Compound; Space group; Case; Functional; Remark; Result; observed
MoSSe; #164; -; HSEsol; -; calculated electronic band gap 1.06 eV; MoSSe (P3m1): optical gap 1.68 eV (film, 1 layer, photoluminescence)
BiIn2GaO6; R3; -; MACE-MPA-0+D3(BJ) (machine-learned potential); -; bulk elastic modulus 143 GPa; -
TaVH; #8; -; GGA-PBEsol; -; V/N 11.1 Å³ per atom; -
Zr2TiNbN4; #47; -; AM05; -; D(E) averaged from about 0.2 eV below to about 0.2 eV above EF 0.388 states/eV per atom; -
1T-IrTe2; -; +2.25% uniaxial strain along [11-20]; PBE+D3(BJ); -; average strain perpendicular to the loading direction -0.840 %; -
ZrCuInBi; #129; +1% biaxial strain in the (001) plane; GGA-PBE; doubtful; average in-plane stress (tensile positive) 1.191 GPa; -
FeSe; -; 2D slab; DFT-LDA; doubtful; formation energy per atom -0.16 eV atom⁻¹; -
RbLiTa2O6; Amm2; -; mBJ; -; calculated electronic band gap 3.77 eV; -
Gd4Mn3Ga8Sn8; #123; -; PBE+U; -; "lattice parameter a 6.387 angstrom; cell length c 12.16 angstrom"; -
Ti2CS2; #139; at 6 GPa; r2SCAN+rVV10; doubtful; D(E) averaged from about 0.2 eV below to about 0.2 eV above EF 0.259 states/eV per atom; -
HfZrO4; Cmmm; -; GGA-PBEsol; -; V/N 12.6 Å³ per atom; -
Cd2ZnO3; #12; -; DFT-LDA; -; D(E) averaged from about 0.4 eV below to about 0.4 eV above EF 0.171 states/eV per atom; -